First-principles data

Calculations on MnNiCuGa [F4̄3m, no. 216] with DFT (r2SCAN) yield a second-order elastic constant C11 of 164 GPa, a second-order elastic constant C12 of 139 GPa and a second-order elastic constant C44 of 104 GPa. Calculations on MnAu2I4 [I-42m] with r2SCAN+U+rVV10 yield a basal-plane hole effective mass of 0.89 m_e and a c-axis hole mass m_h,c of 2.1 m_e. Calculations on Rb2Pm2HfTe6 [C2/m] with hybrid DFT (HSE06) (remark: 4f levels left out) yield a calculated band gap of 1.50 eV. Calculations on BaCuHgF₆ [C2, no. 5] with hybrid DFT (HSE06) yield a calculated band gap of 4.77 eV. With DFT (r2SCAN), we obtain for PbZrO3 [Pnma] a Pb 6s orbital occupancy per atom of 1.9, a band center ε_6s − E_VBM of occupied Pb states of -5.74 eV, a Pb 6p orbital occupancy per atom of 0.9, a band center ε_6p − E_VBM of occupied Pb states of -3.24 eV, a Zr 4d orbital occupancy per atom of 1.8 and a band center ε_4d − E_VBM of occupied Zr states of -3.47 eV. With DFT (r2SCAN), we obtain for GaSn [Pmmn, no. 59] a shortest Ga–Sn distance of 2.93 Å. Calculations on HfO₂ (hafnia) [Pbcn, no. 60] with DFT (r2SCAN) yield a calculated smallest same-k valence-to-conduction gap with SOC of 4.81 eV. When HfO2 (phase not stated) is measured, the smallest direct gap is 5.9 eV. Calculations on BaCu₂Se₂ [P3̄m1, no. 164] with hybrid DFT (HSE06) yield a calculated band gap of 1.61 eV. When BaCu2Se2 (Pnma) is measured, the optical gap is 1.8 eV (roughly, at room temperature, by optical transmission and diffuse reflectance, on a polycrystal).